{"compound": "(10-10) Mn3Co3Ge2Si surface", "space_group": "P-62m", "method": "r2SCAN meta-GGA", "electron work function [eV]": 4.20}
{"compound": "(001) SrRhO3 surface", "space_group": "Pnma", "method": "r2SCAN meta-GGA", "electron work function [eV]": 5.10}
{"compound": "(11-20) TiTa3CoOs3Sb4 surface", "space_group": "R3m", "system": "spin polarization neglected", "method": "r2SCAN meta-GGA", "electron work function [eV]": 4.51}
{"compound": "BaAg4Cd", "space_group": "Cmmm", "system": "(221) surface", "method": "GGA-PBEsol", "electron work function [eV]": 3.25}
{"compound": "Ta3Ru", "space_group": "Fm-3m", "system": "(110) surface", "method": "r2SCAN meta-GGA", "electron work function [eV]": 4.59}
{"compound": "(10-10) AlHf6N4 surface", "space_group": "P6_3/mmc", "method": "r2SCAN meta-GGA", "electron work function [eV]": 3.90}
{"compound": "(210) TiTaRe2 surface", "space_group": "Fm-3m", "method": "r2SCAN meta-GGA", "electron work function [eV]": 4.22}
{"compound": "(20-29) Cr3Tc2C4 surface", "space_group": "P6_3/mmc", "system": "spin polarization neglected", "method": "r2SCAN meta-GGA", "electron work function [eV]": 4.50}
{"compound": "(001) FeNi2 surface", "space_group": "I4_1/amd", "method": "r2SCAN meta-GGA", "electron work function [eV]": 4.74}
{"compound": "ZrTi3", "space_group": "Pmmn", "system": "(001) surface", "method": "r2SCAN meta-GGA", "electron work function [eV]": 3.65}
{"compound": "(211) ScTaB4 surface", "space_group": "Pbam", "method": "r2SCAN meta-GGA", "electron work function [eV]": 4.21}
{"compound": "(110) TiNbRu2 surface", "space_group": "Fm-3m", "method": "GGA-PBEsol", "electron work function [eV]": 4.49}
{"compound": "(110) Ta2VRe2 surface", "space_group": "Cmcm", "method": "r2SCAN meta-GGA", "electron work function [eV]": 4.29}
{"compound": "LiPd3H4", "space_group": "Pbam", "system": "(021) surface", "method": "r2SCAN meta-GGA", "electron work function [eV]": 4.56}
{"compound": "(112) ScMgAl2 surface", "space_group": "P4_2/mmc", "method": "r2SCAN+rVV10", "electron work function [eV]": 4.01}
{"compound": "(101) CoNiSi4 surface", "space_group": "P4/mmm", "system": "spin polarization neglected", "method": "GGA-PBEsol", "electron work function [eV]": 4.90}
{"compound": "CuAsTeSe", "space_group": "P21/m", "system": "(102) surface", "method": "r2SCAN meta-GGA", "electron work function [eV]": 4.56}
{"compound": "(0001) LiPd2Ga surface", "space_group": "P6_3/mmc", "method": "r2SCAN meta-GGA", "electron work function [eV]": 3.00}
{"compound": "(201) CaBe2Ge2 surface", "space_group": "P4/nmm", "method": "r2SCAN meta-GGA", "electron work function [eV]": 3.48}
{"compound": "(114) ErNi2P2 surface", "space_group": "I4/mmm", "system": "spin polarization neglected", "method": "r2SCAN meta-GGA", "electron work function [eV]": 3.80}
{"compound": "(110) In3SbSe2 surface", "space_group": "I4/mmm", "method": "r2SCAN+rVV10", "electron work function [eV]": 4.24}
{"compound": "(001) Ba3Sb surface", "space_group": "C2/m", "method": "r2SCAN+rVV10", "electron work function [eV]": 2.36}
{"compound": "(101) La2Pd3Si5 surface", "space_group": "Ibam", "method": "r2SCAN meta-GGA", "electron work function [eV]": 3.78}
{"compound": "(11-20) CaBi3O6 surface", "space_group": "R-3", "method": "r2SCAN meta-GGA", "electron work function [eV]": 4.31}
{"compound": "Y2Tc3Rh", "space_group": "P63/mmc", "system": "(10-10) surface", "method": "GGA-PBEsol", "electron work function [eV]": 3.08}
{"compound": "(211) Ta2IrB2 surface", "space_group": "P4/mbm", "method": "r2SCAN meta-GGA", "electron work function [eV]": 4.42}
{"compound": "(01-11) TiMo2 surface", "space_group": "P-3m1", "method": "r2SCAN+rVV10", "electron work function [eV]": 4.68}
{"compound": "(111) ScIr3B surface", "space_group": "Pm-3m", "method": "r2SCAN+rVV10", "electron work function [eV]": 5.20}
{"compound": "(11-20) K2HfReO6 surface", "space_group": "R-3m", "method": "r2SCAN+rVV10", "electron work function [eV]": 4.12}
{"compound": "(010) Pt5Si3 surface", "space_group": "Pbam", "method": "r2SCAN meta-GGA", "electron work function [eV]": 5.14}
{"compound": "(114) SnTe3 surface", "space_group": "P4/mmm", "method": "r2SCAN+rVV10", "electron work function [eV]": 4.70}
{"compound": "(110) SrIrO3 surface", "space_group": "Cmcm", "experiment": "SrIrO3 (orthorhombic perovskite, Pnma): work function = 5.3 eV (film, XPS secondary electron cut-off)", "method": "r2SCAN meta-GGA", "electron work function [eV]": 4.22}